double perovskite Sr2NiMoO6 (space group I4/m)
functional: PBE
remark: not the ground state
largest spin moment on one atom: 1.563 μB
measured: ordered moment = 1.88 μB (for Ni, at 20 K, by neutron diffraction, on a powder)

scacchite (MnCl2), free-standing 2D crystal, 3 layers
functional: PBEsol
remark: not the ground state
largest spin moment on one atom: 4.375 μB

manganese germanide (Mn3Ge) (space group Pm-3m), (111) facet, 8.3 Å film
functional: PBEsol
largest spin moment on one atom: 2.121 μB

LiNbO3-type InFeO3, Cd replacing Fe (Cd_Fe), 25% Cd
functional: r²SCAN
remark: not the ground state
largest spin moment on one atom: 4.102 μB

SnGeO4 (space group P21/c), In substituting for Sn, 25% In
functional: SCAN
largest spin moment on one atom: 0.152 μB

aluminum gallium oxide (AlGaO3) (space group P-1), Pb replacing Al (Pb_Al), 1 in 6
functional: PW91
largest spin moment on one atom: 0.190 μB

Fe-Rh-Co compound Fe5Rh4Co (space group P4/m)
functional: PBEsol
largest spin moment on one atom: 3.180 μB

Na2MnCl4 (space group Pbam)
functional: PBEsol
largest spin moment on one atom: 4.304 μB

CrO2, (001) film, about 7 Å thick
functional: r²SCAN
largest spin moment on one atom: 2.773 μB

MnNiAlSi (space group F-43m), (110) surface, 4.0 Å film
functional: LDA
largest spin moment on one atom: 3.474 μB

ordered W0.5Mo0.5S2 (space group R3m), neutral W vacancy defect (Vac_W), 24-atom cell
functional: LDA
largest spin moment on one atom: 0.000 μB

titanium bismuth ruthenium oxide (TiBiRu2O6) (space group R3)
functional: PBE
largest spin moment on one atom: 0.390 μB

Fe-Pt-Pd compound Fe2PtPd (space group Pmmm), (110) facet, 6.5 Å film
functional: PBEsol
remark: doubtful: differences from other cells or methods may come from unequal k-meshes, smearings or other settings
largest spin moment on one atom: 3.064 μB

WO3 (space group P4/nmm), neutral O interstitial, 32-atom cell
functional: PBEsol
remark: doubtful
largest spin moment on one atom: 1.762 μB

Mn2CoAl (space group F-43m)
functional: PBE
remark: doubtful: the moment doesn't fit the electron count, so bands are partly filled on this k-mesh
largest spin moment on one atom: 3.142 μB

Cr2AsPS8, free-standing 2D crystal
functional: r²SCAN
largest spin moment on one atom: 2.994 μB
energy of mixing from CrPS4 and CrAsS4 as such sheets: 2.659 meV/atom

WS3 (space group Pm-3m), V substituting for W, 1 in 8
functional: r²SCAN
largest spin moment on one atom: 0.087 μB

tin niobium vanadium sulfide (SnNbVS6) (space group Cm)
functional: HSE03
largest spin moment on one atom: 1.453 μB

rubidium zinc nickel chloride (Rb2ZnNiCl6) (space group P-3)
functional: LDA
largest spin moment on one atom: 1.387 μB

YScSi2O7 (space group C2), N replacing O (N_O) (site 4 of 4), 14.3% N
functional: PBEsol
remark: doubtful
largest spin moment on one atom: 0.521 μB

iron bromide (FeBr3) (space group R-3), under -2.4% of biaxial strain in the (0001) plane
functional: LDA
remark: doubtful: it relaxed to a cell whose proportions differ from the given one's by over 8%
largest spin moment on one atom: 3.419 μB
measured: unstrained FeBr3 (R-3): ordered moment = 4.9 μB (single crystal, for Fe, 4.8 K, single-crystal neutron diffraction)

BiVP2Br2 (space group Pm)
functional: r²SCAN
largest spin moment on one atom: 0.768 μB

Ti3InO6 (space group R3)
functional: PBE
remark: doubtful
largest spin moment on one atom: 0.694 μB

sodium zinc selenide (Na2ZnSe2) (space group Ibam), N replacing Se (N_Se), 12.5% N
functional: PBE
remark: doubtful
largest spin moment on one atom: 0.264 μB